DFT results

crystal, symmetry, case, experimental value, method, remark, result
Nb6PtGe, Pm-3, -, -, r2SCAN meta-GGA, -, G-modulus 84 GPa; Young's modulus 221 GPa
fluorite-type CoSi2, #225, -, Young's modulus 160 GPa, r2SCAN meta-GGA, -, G-modulus 80 GPa; Young's modulus 212 GPa
ScTi2B6, #191, -, -, r2SCAN meta-GGA, -, bulk elastic modulus 236 GPa
NaMn2Te3, #194, -, -, r2SCAN meta-GGA, the magnetic order is undecided, magnetization M 1.50 μB per atom
Hg2PoSe, P2/m, (100) surface, -, r2SCAN+rVV10, -, surface energy γ 0.24 J/m2
Cu4MoO5, #82, -, -, r2SCAN+rVV10, -, G-modulus 15 GPa; Young's modulus 41 GPa
Tl3BiF6, #14, (112) surface, -, r2SCAN meta-GGA, -, surface energy γ 0.11 J/m2
Ca2Th4P5, #139, -, -, r2SCAN meta-GGA, -, "minimum principal-axis plasma energy ħω_p,min 1.00 eV; median-to-maximum ratio of the plasma frequencies along the three principal axes 1; α_sol (flat surface) 54 %; visible light transmission (VLT) at 200 nm film thickness 3 %; Q_LSP (−ε′/ε″) at 555 nm 0.00; power reflection coefficient at 555 nm 21 %"
Ag2Au2SiSe4, C2, "temperature: 900, bands: hse06, carriers: holes, doping: 19", -, perturbation theory (r2SCAN), -, high-frequency dielectric constant used as input to AMSET 8.7
B1 InAs, -, -, -, anisotropic Eliashberg theory in r2SCAN, -, "T_c (anisotropic Eliashberg, r2SCAN, any SOC correction included) 9.2 K"
Ca2NiTiO5, #11, -, -, r2SCAN+rVV10, -, bulk elastic modulus 165 GPa
FeRuP8, #5, -, -, r2SCAN meta-GGA, -, bulk elastic modulus 150 GPa
ZrNb7, #123, -, -, r2SCAN meta-GGA, -, cell volume per atom 18.6 Å³ per atom
Pb4Hf3TiO12, #7, -, -, r2SCAN meta-GGA, -, magnetization M 0.00 μB per atom
PtAu3H2, #63, -, -, r2SCAN+D4, -, G-modulus 13 GPa; Young's modulus 38 GPa
Zn3SiP2Se2, #115, -, -, r2SCAN+rVV10, -, G-modulus 41 GPa; Young's modulus 105 GPa
(ClF2)(PF6), #15, -, "(ClF2)(PF6) (phase not stated): formation enthalpy -436.7 kcal/mol, or -1.894 eV/atom (298 K)", r2SCAN+rVV10, -, formation energy -2.00 eV/atom
Ba2Re2O9, #62, temperature: 300, -, Boltzmann equation in r2SCAN, -, average relative linewidth ⟨Γ/ω⟩ at 300 K from the r2SCAN phonon Boltzmann equation 5.70 %; coherence fraction κ_C/(κ_P + κ_C) at 300 K from r2SCAN BTE calculations 51.00 %
GdFeNi4, #65, (010) surface, -, r2SCAN meta-GGA, -, surface energy γ 2.06 J/m2
FeCrO3, R32, (01-12) surface, -, r2SCAN+U, -, VBM depth below vacuum 5.53 eV
Be2Si, Fm-3m, (331) surface, -, r2SCAN meta-GGA, -, work function φ 4.41 eV
YCoGe, #129, -, "YCoGe (Pnma): band gap 0 eV (a metal, no gap)", r2SCAN meta-GGA, -, computed band gap E_g 0.00 eV
AgAu4I5, #20, -, -, HSEsol, without LO-TO splitting, highest optical phonon frequency at Γ 210 cm⁻¹
AlGe8Sb, #44, (011) surface, -, r2SCAN+rVV10, may be polar, surface energy γ 1.16 J/m2